First-principles data

| Compound | Space group | observed | Functional | Bulk modulus K [GPa] |
|---|---|---|---|---|
| Mn3PtO6 | Cmmm | - | r²SCAN+U | 182 |
| Cu2La2O5 | Pbam, orthorhombic | - | r²SCAN+U | 113 |
| FeKCs2F6 | Fm-3m, cubic | - | r2SCAN | 40 |
| Cs4Te3SeS2 | P-1, triclinic | - | r²SCAN+rVV10 | 14 |
| ScTe4 | P4/mcc, tetragonal | - | r²SCAN+rVV10 | 30 |
| TaHfP2 | P63/mmc, hexagonal | - | r2SCAN | 171 |
| Nb13ScN | P4/mmm, tetragonal | - | r2SCAN | 174 |
| chalcopyrite AlGaN2 | - | - | r²SCAN+rVV10 | 206 |
| Re2GaSe5 | P-1, triclinic | - | r²SCAN+rVV10 | 45 |
| Cr7Cs6Te10 | Amm2, orthorhombic | - | r2SCAN | 16 |
| RbOsO4 | I41/a | - | r2SCAN | 22 |
| Hg2CaSb2 | I41/amd, tetragonal | - | r2SCAN | 26 |
| RePbO3F3 | R3, rhombohedral | - | r²SCAN+rVV10 | 51 |
| PtGe2 | Fm-3m | - | r2SCAN | 130 |
| HgF2 | Fm-3m, cubic | bulk modulus 94.4 GPa (powder, high-pressure X-ray diffraction) | r2SCAN | 105 |
| Pd5Mg3Li13Ge5Te3 | R3m, rhombohedral | - | PBEsol | 54 |